formula; space group; system; theory; remark; result; measured
Nb3Mo5; Im-3m, no. 229; Sn-for-Nb substitution, 1 out of 12; hybrid DFT (HSE06); -; near-Fermi-level density of states (DOS, window half-width ≈ 0.4 eV) 0.559 states/eV per atom; -
LuAuAl; P31m, no. 157; neutral Lu vacancy, supercell of 27 atoms; DFT (r2SCAN); -; near-Fermi-level density of states (DOS, window half-width ≈ 0.4 eV) 0.495 states/eV per atom; -
ordered Sn0.5Ge2.5C; Cm, no. 8; N-for-C substitution (next to 2 Ge and 2 Sn), 1 out of 8; HISS; -; near-Fermi-level density of states (DOS, window half-width ≈ 0.4 eV) 0.119 states/eV per atom; -
Sc4As3Se; Cmmm, no. 65; neutral Se vacancy, supercell of 32 atoms; HSE12; -; near-Fermi-level density of states (DOS, window half-width ≈ 0.4 eV) 0.225 states/eV per atom; -
Sc6Al2CN; I4/mmm, no. 139; Ge-for-Al substitution, 1 out of 6; vdW-DF3-opt2; -; near-Fermi-level density of states (DOS, window half-width ≈ 0.4 eV) 0.389 states/eV per atom; -
Ti6C2O; P42/mnm; B substituting for C, 25% B; DFT (PBEsol); -; near-Fermi-level density of states (DOS, window half-width ≈ 0.4 eV) 0.613 states/eV per atom; -
Pt3Ge2Si2; P-1, no. 2; Ga-for-Ge substitution, 1 out of 10; DFT (PBEsol); -; near-Fermi-level density of states (DOS, window half-width ≈ 0.4 eV) 0.311 states/eV per atom; -
Hf3Rh2Al3; P-62m, no. 189; -; r2SCAN+SOC; -; near-Fermi-level density of states (DOS, window half-width ≈ 0.4 eV) 0.455 states/eV per atom; -
Ta2TiCr3P3; Amm2; -; rMS-RPBEl; -; "near-Fermi-level density of states (DOS, window half-width ≈ 0.4 eV) 0.409 states/eV per atom; excess enthalpy over a mechanical mixture of P-62m TaCrP and P-62m TiCrP -27.92 meV per atom"; -
Zr2Nb2C3; R-3m; neutral Nb-on-Zr antisite, 28-atom cell; hybrid DFT (HSE06); -; near-Fermi-level density of states (DOS, window half-width ≈ 0.4 eV) 0.396 states/eV per atom; -
BaMn2Ge2; I4/mmm, no. 139; -; DFT (PBEsol); -; "near-Fermi-level density of states (DOS, window half-width ≈ 0.4 eV) 0.650 states/eV per atom; spin polarization P close to the Fermi level -39.02 %; maximum atom-resolved spin moment 2.261 μB"; ordered moment = 3.6 μB (for Mn, 2 K, neutron diffraction)
6H-BaFeO3; P63/mmc; -; mBEEF; -; "near-Fermi-level density of states (DOS, window half-width ≈ 0.4 eV) 0.222 states/eV per atom; spin polarization P close to the Fermi level -99.61 %; maximum atom-resolved spin moment 3.871 μB"; -
Sc3MoN4; P2/c, no. 13; neutral Sc vacancy (site 2 of 3), supercell of 32 atoms; r2SCAN+SOC; -; near-Fermi-level density of states (DOS, window half-width ≈ 0.4 eV) 0.207 states/eV per atom; -
TaWS4; P-6m2, no. 187; neutral W vacancy, supercell of 24 atoms; r2SCAN+D3(BJ); -; near-Fermi-level density of states (DOS, window half-width ≈ 0.4 eV) 0.586 states/eV per atom; -
IrGa2; P-62m, no. 189; -; hybrid DFT (HSE06); -; near-Fermi-level density of states (DOS, window half-width ≈ 0.4 eV) 0.208 states/eV per atom; -
W2V2S7Se; Cm; neutral V vacancy (site 1 of 2), 24-atom cell; r2SCAN+D3(BJ); doubtful: the cell, or its vacuum, may be too small for this result; "near-Fermi-level density of states (DOS, window half-width ≈ 0.4 eV) 0.189 states/eV per atom; spin polarization P close to the Fermi level 22.56 %; net spin magnetic moment per cell 1.05 μB; maximum atom-resolved spin moment 0.638 μB"; -
Ca3Zn2Ga9; C2/m, no. 12; -; DFT (r2SCAN); -; near-Fermi-level density of states (DOS, window half-width ≈ 0.4 eV) 0.312 states/eV per atom; -
Hf3CoSi3; C2/m, no. 12; -; DFT (LDA); doubtful: the average over energy may be far from the value at the Fermi level itself, and can even change the other way; near-Fermi-level density of states (DOS, window half-width ≈ 0.4 eV) 0.511 states/eV per atom; -
TiNb5Al2C4; P3m1; Zr substituting for Nb (site 2 of 5), 1 in 20; AM05; -; near-Fermi-level density of states (DOS, window half-width ≈ 0.4 eV) 0.335 states/eV per atom; -
ordered Sn0.3Ge0.6Si0.1; Cm, no. 8; Al-for-Ge substitution (site 2 of 6), 1 out of 18; TPSS; -; near-Fermi-level density of states (DOS, window half-width ≈ 0.4 eV) 0.152 states/eV per atom; -
D022 VAl3; I4/mmm, no. 139; Ag-for-vanadium substitution, 1 out of 9; DFT (r2SCAN); -; near-Fermi-level density of states (DOS, window half-width ≈ 0.4 eV) 0.271 states/eV per atom; -
ordered Sn0.375Ge0.625; Pmm2, no. 25; neutral Sn vacancy (site 2 of 3), supercell of 32 atoms; DFT (PBEsol); -; near-Fermi-level density of states (DOS, window half-width ≈ 0.4 eV) 0.240 states/eV per atom; -
Mg2TiGa; P4/mmm, no. 123; Sc-for-Ti substitution, 1 out of 8; DFT (PBEsol); -; near-Fermi-level density of states (DOS, window half-width ≈ 0.4 eV) 0.551 states/eV per atom; -
Hf5C4O; C2/m, no. 12; P-for-C substitution (site 1 of 2), 1 out of 12; DFT (r2SCAN); -; near-Fermi-level density of states (DOS, window half-width ≈ 0.4 eV) 0.212 states/eV per atom; -
TaFeGe; P-62m; Al substituting for Ge (next to 6 Fe and 3 Ta), 16.7% Al; DFT (PBEsol); -; "near-Fermi-level density of states (DOS, window half-width ≈ 0.4 eV) 0.569 states/eV per atom; spin polarization P close to the Fermi level -1.95 %; net spin magnetic moment per cell 8.096 μB; maximum atom-resolved spin moment 1.360 μB"; -
Ba2CuO3; Immm, no. 71; Sc-for-Cu substitution, 1 out of 5; DFT (LDA); doubtful: a missing or small moment may come from starting with too little spin, or none; near-Fermi-level density of states (DOS, window half-width ≈ 0.4 eV) 0.157 states/eV per atom; -
Mo3ReS6Se2; Imm2, no. 44; vanadium-for-Mo substitution (next to 6 S), 1 out of 6; DFT (LDA); -; near-Fermi-level density of states (DOS, window half-width ≈ 0.4 eV) 0.281 states/eV per atom; -
YScB4; P6/mmm, no. 191; neutral Y vacancy, supercell of 24 atoms; hybrid DFT (HSE06); -; near-Fermi-level density of states (DOS, window half-width ≈ 0.4 eV) 0.179 states/eV per atom; -
Nb3Rh; P4/mmm; neutral Nb vacancy (next to 8 Nb), 32-atom cell; HSEsol; -; near-Fermi-level density of states (DOS, window half-width ≈ 0.4 eV) 0.673 states/eV per atom; -
Ta2MnCo; P4/mmm, no. 123; neutral Mn vacancy, supercell of 32 atoms; DFT (PBEsol); -; "near-Fermi-level density of states (DOS, window half-width ≈ 0.4 eV) 0.825 states/eV per atom; spin polarization P close to the Fermi level 8.38 %; net spin magnetic moment per cell 11.2 μB; maximum atom-resolved spin moment 1.208 μB"; -
Ti6HfCN6; R3m, no. 160; -; SCAN; -; near-Fermi-level density of states (DOS, window half-width ≈ 0.4 eV) 0.378 states/eV per atom; -
L12 CoPt3; -; Au-for-Pt substitution, 1 out of 24; DFT (PBEsol); -; "near-Fermi-level density of states (DOS, window half-width ≈ 0.4 eV) 1.319 states/eV per atom; spin polarization P close to the Fermi level -45.40 %; maximum atom-resolved spin moment 1.918 μB"; -